Simulation summary

Compound; Symmetry; System; Theory; Remark; Result; lab value
GeSi3; No. 63; -; GGA-PBEsol; -; B0 87 GPa; -
SnZnTa2; No. 47; +0.8% (001) biaxial strain; GGA-PBE; -; "longest Ta bond length in the first coordination shell 3.018 Å; εzz (z normal to the (001) plane) -0.436 %"; -
AlVO3; No. 62; -; GGA-PBE; -; total magnetic moment per atom 0.40 μB per atom; -
CuAu-ordered GaInSb2; -; -; PBE0; doubtful: the run may have ended in a false, metastable or unconverged electronic or spin state; theoretical Eg^dir 0.376 eV; Ga0.5In0.5Sb (alloy, F-43m): band gap = 0.34 eV
SnTiBa2O6; No. 225; cell parameters taken from Ba2ZrSnO6; GGA-PBEsol; doubtful; frequency of the lowest Γ-point optical mode (negative values denote imaginary frequencies) 102.8 cm^-1; -
PbCsBrCl2 perovskite; No. 123; -; GGA-PBE; -; theoretical Eg^dir 1.875 eV; PbCsBrCl2 (alloy, Pnma): band gap = 2.88 eV
GeSi3O8; No. 12; -; r²SCAN; -; ΔHf -2.60 eV per atom; -
CuInO; No. 67; -; r²SCAN; doubtful; density of states within about 0.2 eV of the Fermi energy 0.068 states/eV per atom; -
Ga2In4N3As3; No. 8; -; PET-OMAD-S (machine-learned potential); -; "polycrystalline shear modulus in the Voigt-Reuss-Hill approximation 34.22 GPa; polycrystalline Young's modulus (Hill) 90.58 GPa"; -
TaZrHf2O8; No. 38; -; GGA-PBEsol; -; ΔHf -3.22 eV per atom; -
GaBiS3; No. 161; under 0.5 GPa pressure; PET-OMAD-S (machine-learned potential); -; V/N 21.7 Å^3/atom; -
Sn3Si5; No. 35; uniaxial [100] strain of +2%, laterally clamped; GGA-PBEsol; -; "average nearest-neighbour interatomic distance 2.484 Å; d_min(Si–first shell) 2.415 Å; longest Si bond length in the first coordination shell 2.607 Å"; -
GaBPSb; R3m; -; GGA-PBE; doubtful; "average high-frequency dielectric constant 12.06; static refractive index n(0) averaged over directions 3.473"; -
Ti2CoMgO6; No. 146; -; PBE+U; doubtful: the run may have ended in a false, metastable or unconverged electronic or spin state; maximum spin magnetic moment on a single atom 2.637 Bohr magnetons; -
ZrTiN2; No. 123; -; vdW-DF-C09; -; "density of states within about 0.2 eV of the Fermi energy 0.417 states/eV per atom; mean carrier speed at the Fermi energy 7.338 10⁵ m/s"; -
spinel MnSc2Se4; -; [001] axis strained uniaxially by -3%; SevenNet-l3i5 (machine-learned potential); -; V/N 24.6 Å^3/atom; -
ZnGeN2; No. 160; -; GGA-PBEsol; without LO-TO splitting; highest phonon wavenumber at q = 0 (without LO–TO splitting) 761 cm^-1; ZnGeN2 (Pna21): highest zone-centre phonon = 785.9 cm⁻¹ (single crystal, polarized micro-Raman)
AuLuGe; No. 186; -; PET-MAD-S 1.6 (machine-learned potential); -; V/N 19.7 Å^3/atom; volume = 19.68 Å³/atom (diffraction)
AlB2P2As; No. 44; [010] axis strained uniaxially by -2%; GGA-PBEsol; -; "energy relative to the unstrained structure 4.429 meV atom⁻¹; uniaxial stress (+ tensile, − compressive) -4.757 GPa"; -
CdPbSeTe; No. 25; -; GGA-PBE; -; V/N 38.5 Å^3/atom; -
CsSrBr3; Cm; on the lattice of CsSrI3; GGA-PBEsol; doubtful: the cells may differ in a second way, such as a distortion that only some of them made, so their differences needn't come from the stated change; average electron effective mass 0.39 m0; -
Al2BiLaO6; No. 123; -; SevenNet-l3i5 (machine-learned potential); -; ΔHf -2.66 eV per atom; -
In4P2AsSb; No. 8; -; GGA-PBEsol; -; ΔHf -0.15 eV per atom; -
SnHg2Se2Te; P3m1; -; rev-vdW-DF2; -; density of states within about 0.2 eV of the Fermi energy 0.267 states/eV per atom; -
ZrGeSi2O8; No. 12; under 2 GPa pressure; r²SCAN; -; reciprocal of the direction-averaged inverse hole effective mass 1.501 m0; -
anatase-type ZrO2; No. 141; -1% (001) biaxial strain; GGA-PBEsol; -; εzz (z normal to the (001) plane) 1.349 %; -
GaAuLi2; No. 216; -; GGA-PBE; -; "density of states within about 0.2 eV of the Fermi energy 0.292 states/eV per atom; mean carrier speed at the Fermi energy 10.44 10⁵ m/s"; -
TiHfGeSi3; No. 5; -1.2% (001) biaxial strain; PET-MAD-S 1.6 (machine-learned potential); -; V/N 15.2 Å^3/atom; -
Al4ZnMgO8; No. 216; +3.6% (001) biaxial strain, out-of-plane dimension fixed; HSE06@PBE; -; theoretical energy gap 5.48 eV; -
Li2Na2Se3O; No. 156; -; r²SCAN+D4; -; reciprocal of the direction-averaged inverse hole effective mass 0.797 m0; -
wurtzite GaP; -; -; r²SCAN+D4; without LO-TO splitting; highest phonon wavenumber at q = 0 (without LO–TO splitting) 381 cm^-1; GaP (zincblende, F-43m): highest zone-centre phonon = 365 cm⁻¹ (quoted experimental phonon frequency)
InY2N3; No. 164; under 10 GPa pressure; r²SCAN; -; "elastic stiffness c33 367.6 GPa; elastic stiffness c44 109.3 GPa"; -